Computed values

formula, symmetry, system, functional, remark, result, measured
alpha-NaFeO2, R-3m, -, PBEsol, "not the ground state; doubtful: the run may have ended in a false, metastable or unconverged electronic or spin state", formation energy -1.4 eV per atom, "formation enthalpy -698 kJ/mol (trigonal, 298 K)"
As1 K1 Na1 Rb1, "P63mc, hexagonal", -, PET-MAD-S 1.6 (machine-learned potential), without LO-TO splitting, highest zone-center phonon 159 cm⁻¹, -
Ca1 Cl4 Sn1, "C2/m, monoclinic", -, HSE06+BSE, -, binding energy of the lowest direct exciton 0.471 eV; energy of the lowest bright exciton 3.455 eV; refractive index at 589 nm with excitons 2.178, -
W2VS5Te, P3m1, on the lattice of W2ZrS5Te, PBEsol+DMFT, -, largest lasting moment of a d shell in the paramagnet 0.639 μB; largest instantaneous moment of a d shell 1.859 μB; mass enhancement of the quasiparticles 1.656, -
Mg2SiGeP2As2, C2, C2 order with 50% unlike pairs, HSE06, -, formation energy -0.4 eV per atom, -
In2 N4 Sc1 Y1, "R3m, rhombohedral", "+3% biaxial strain in the (0001) plane, other dimensions held", PBEsol, -, "hole mass (harmonic mean over directions) 0.631 m_e; mean in-plane stress, positive in tension 11.89 GPa", -
Ga1 Pd2, "I4/mcm, tetragonal", -, PBEsol, -, density of states within about 0.2 eV of the Fermi level 0.392 states/eV per atom, -
In1 Ni2, "Pnma, orthorhombic", +1% uniaxial strain along [001], r²SCAN, -, volume 14 Å³ per atom, unstrained In1 Ni2 (P63/mmc): volume 13.56 Å³/atom (diffraction)
Al2 Hg1 O4, "P-42m, tetragonal", -, MACE-MPA-0 (machine-learned potential), -, volume 14 Å³ per atom, -
Co9 Cr2 Ti1, "P4/mmm, tetragonal", -, HSE06, -, density of states within about 0.4 eV of the Fermi level 0.560 states/eV per atom, -
stannite Cu2ZnSiTe4, I-42m, +1.6% biaxial strain in the (001) plane, HSE06, -, lattice constant a 6.089 Å; lattice constant c 11.76 Å; density 5.566 g/cm³; mean distance to the nearest neighbour 2.579 Å; shortest distance from Zn to its first shell of neighbours 2.711 Å; longest distance from Zn to its first shell of neighbours 2.711 Å, "unstrained Cu2ZnSiTe4 (stannite, I-42m): density 5.77 g/cm³ (300 K, X-ray); unstrained Cu2ZnSiTe4 (tetragonal, I-42m): a = 5.961, c = 11.789 Å"
MoMnFeAl, F-43m, -, vdW-DF-C09, without LO-TO splitting, highest zone-center phonon 368 cm⁻¹, -
As2 B1 Ga2 P1, "Imm2, orthorhombic", -, HSE06, -, calculated band gap 1.1 eV, -
rubidium hexafluoroscandate, "Fm-3m, cubic", -, r²SCAN, -, median energy of the optical transitions 16.52 eV, -
CS2, Pa-3, -, rev-vdW-DF2, -, volume 26 Å³ per atom, -
C2 Sb1 Sn1 Zr4, "P-6m2, hexagonal", at 3 GPa, PBEsol, -, volume 17 Å³ per atom, -
Sc4PtAu2Ga, R-3m, on the lattice of Sc4PtCu2Ga, r2SCAN+rVV10, -, density of states within about 0.2 eV of the Fermi level 0.574 states/eV per atom, -
Cs2 Mg1 P2 Sn1, "P-4m2, tetragonal", -, r²SCAN, -, density 2.983 g/cm³; mean distance to the nearest neighbour 3.054 Å; lattice constant a 4.655 Å; lattice constant c 12.09 Å; mean distance from the Sn site to its 4 nearest neighbours 2.664 Å, -
B1 V2, "I4/mcm, tetragonal", -, PET-OMAD-S (machine-learned potential), -, volume 10 Å³ per atom, -
lithium trisilicate, "Pbcm, orthorhombic", +0.8% uniaxial strain along [100], r2SCAN+rVV10, -, "energy relative to the unstrained cell 0.209 meV/atom; uniaxial stress, positive in tension 0.719 GPa", -
Cr3 Ir1, "Pm-3n, cubic", -, WC, "doubtful: the average over energy may be far from the value at the Fermi level itself, and can even change the other way", density of states within about 0.2 eV of the Fermi level 1.478 states/eV per atom, -
columbium carbide, "F-43m, cubic", -, LDA, -, density of states within about 0.2 eV of the Fermi level 0.515 states/eV per atom; mean Fermi velocity 5.250 10⁵ m/s, -
Hf2 Te6 Ti1, "C2/m, monoclinic", +1% biaxial strain in the (100) plane, rev-vdW-DF2, -, volume 30 Å³ per atom, -
AlB2-type chromium diboride, -, -, OFR2, doubtful, volume 8 Å³ per atom, volume 7.82 Å³/atom (diffraction)
Pt1 S6 Se2 Zr3, "R-3m, rhombohedral", -, HSE06, -, formation energy -1.3 eV per atom, -
Nb1 Ni7, "P-6m2, hexagonal", -, HSE06, -, bulk modulus 218 GPa, -
C1 Fe2 Ru1 Zn1, "P4/mmm, tetragonal", +1.2% uniaxial strain along [001], PBEsol+SOC, -, magnetic moment 0.8 μB per atom, -
zirconium monotelluride, "P63mc, hexagonal", -, vdW-DF3-opt2, doubtful: it includes the strain energy of another functional's geometry, energy relative to the I41md structure 567.3 meV/atom, -
Mo3 Ta4, "I4mm, tetragonal", -, r²SCAN, -, formation energy -0.1 eV per atom, -
Al4 Co1 Gd1, "Cmcm, orthorhombic", -, r²SCAN, -, density of states within about 0.4 eV of the Fermi level 0.370 states/eV per atom; spin polarisation near the Fermi level -1.41 %; largest spin moment on one atom 6.826 μB, -
MnRhCoGe, F-43m, +2% uniaxial strain along [111], r²SCAN, -, density of states within about 0.2 eV of the Fermi level 0.272 states/eV per atom; mean Fermi velocity 6.503 10⁵ m/s; spin polarisation near the Fermi level 69.88 %; largest spin moment on one atom 3.623 μB; orbital moment of the most magnetic element 0.017 μB; energy relative to the unstrained cell 4.098 meV/atom, -
C1 O1 V2, "P63/mmc, hexagonal", +3.6% shear strain between [0001] and [1-100], PBEsol, -, calculated band gap 0.0 eV, -